{"formula": "wurtzite indium nitride", "case": "-1.5% biaxial strain in the (0001) plane", "experimental value": "unstrained InN (P63mc): band gap 0.7 eV (photoluminescence)", "xc": "PBE0", "computed band gap [eV]": 1.4}
{"formula": "zinc-blende GaP", "sg": "F-43m", "experimental value": "highest zone-centre phonon 367.3 cm⁻¹ (zinc blende, 300 K, Raman scattering)", "xc": "PBE+D3", "remark": "without LO-TO splitting", "maximum zone-center phonon frequency (no LO-TO splitting) [cm-1]": 360}
{"formula": "Cd5ZnS5Se", "sg": "P3m1", "case": "at 0.5 GPa", "xc": "PBE", "a [Å]": 4.148, "c-axis length [Å]": 20.45, "mass density [g/cm³]": 4.723, "nearest-neighbor distance averaged over all atoms [Å]": 2.531, "shortest bond length from Zn to its first coordination sphere [Å]": 2.477, "maximum first-shell bond length around zinc [Å]": 2.477}
{"formula": "ordered In₀.₅Ga₀.₅S", "sg": "R3m", "case": "+2% biaxial strain in the (0001) plane", "xc": "MACE-MPA-0+D3(BJ) (machine-learned potential)", "lowest zone-centre optic mode frequency (negative when imaginary) [cm-1]": 65.62}
{"formula": "ferroselite (iron diselenide)", "case": "+2% biaxial strain in the (010) plane", "xc": "PBE", "strain energy Es [meV per atom]": 11.36, "avg. in-plane stress (+ = tension) [GPa]": 5.354}
{"formula": "tantalum nitride (TaN)", "sg": "P6₃mc", "xc": "LDA (VWN)", "N(E) within ~0.2 eV of EF [states/eV per atom]": 0.224, "mean Fermi speed [10⁵ m/s]": 2.817}
{"formula": "rubidium telluride (Rb₂Te)", "sg": "Fm-3m", "xc": "PET-OMat-S (machine-learned potential)", "polycrystalline P-wave velocity [km/s]": 2.478, "aggregate shear-wave velocity VS [km/s]": 1.339, "ΘD (elastic) [K]": 118.4}
{"formula": "Zn₅HgS₄Se₂", "sg": "Cm", "case": "+1% biaxial strain in the (001) plane", "xc": "PBE+D3", "hole eff. mass (directional harmonic avg.) [m₀]": 0.396}
{"formula": "6H-silicon carbide", "sg": "P6₃mc", "case": "started as P63mc (form 1)", "xc": "revPBE+D3(BJ)", "remark": "doubtful: it includes the strain energy of another functional's geometry", "total energy with respect to the R3m structure [meV per atom]": -0.44}
{"formula": "rock salt lithium hydride", "case": "-2% biaxial strain in the (001) plane", "experimental value": "unstrained LiH (Fm-3m): static permittivity 12.9 (298 K, 7Li isotope)", "xc": "PBEsol", "ε(0)": 14}
{"formula": "InSc₂BN₄", "sg": "P2/m", "xc": "PET-MAD-S 1.6 (machine-learned potential)", "incompressibility [GPa]": 107}
{"formula": "ordered Ba₀.₅Sr₀.₅Zr₀.₅Ti₀.₅O₃", "sg": "Pmmm", "xc": "PBEsol", "a [Å]": 4.074, "lattice constant b [Å]": 5.713, "c-axis length [Å]": 5.719, "mass density [g/cm³]": 5.738, "nearest-neighbor distance averaged over all atoms [Å]": 2.160}